How well do first-principles methods describe jeppeite (K2Ti6O13) (C2/m)?

Band gap
- calculated, rev-vdW-DF2: 2.86 eV
- calculated, HSE06 with spin-orbit coupling, on the r²SCAN structure: 4.49 eV
- calculated, HLE17, on the r²SCAN structure: 2.91 eV
- calculated, B3LYP: 4.71 eV
- calculated, DFT (PBEsol): 2.91 eV
- calculated, AM05: 2.89 eV
- calculated, LAK, on the r²SCAN structure: 3.41 eV
- calculated, DFT (PBE): 2.83 eV
- calculated, DD-r²SCANH: 5.18 eV
- calculated, HSE06 hybrid DFT: 4.52 eV
- calculated, r²SCANh, on the r²SCAN structure: 4.17 eV
- calculated, an optimally tuned hybrid, on the r²SCAN structure: 4.81 eV
- calculated, DFT-LDA: 2.96 eV
- calculated, PBE0: 5.31 eV
- measured: 3.5 eV (powder)

Volume
- calculated, r2SCAN meta-GGA: 12.69 Å³/atom
- calculated, r²SCAN+D3: 12.55 Å³/atom
- calculated, revPBE+D3: 12.75 Å³/atom
- calculated, r²SCANh: 12.58 Å³/atom
- calculated, HSE06 hybrid DFT: 12.62 Å³/atom
- calculated, HSE06+D3: 12.29 Å³/atom
- calculated, PBE0: 12.61 Å³/atom
- calculated, r²SCAN0: 12.44 Å³/atom
- calculated, DFT-LDA: 12.16 Å³/atom
- calculated, PBE+D3: 12.73 Å³/atom
- calculated, DFT (PBEsol): 12.57 Å³/atom
- calculated, revPBE: 13.35 Å³/atom
- calculated, BLYP: 13.38 Å³/atom
- calculated, DFT (PBE): 13.01 Å³/atom
- measured: 12.73 Å³/atom (diffraction)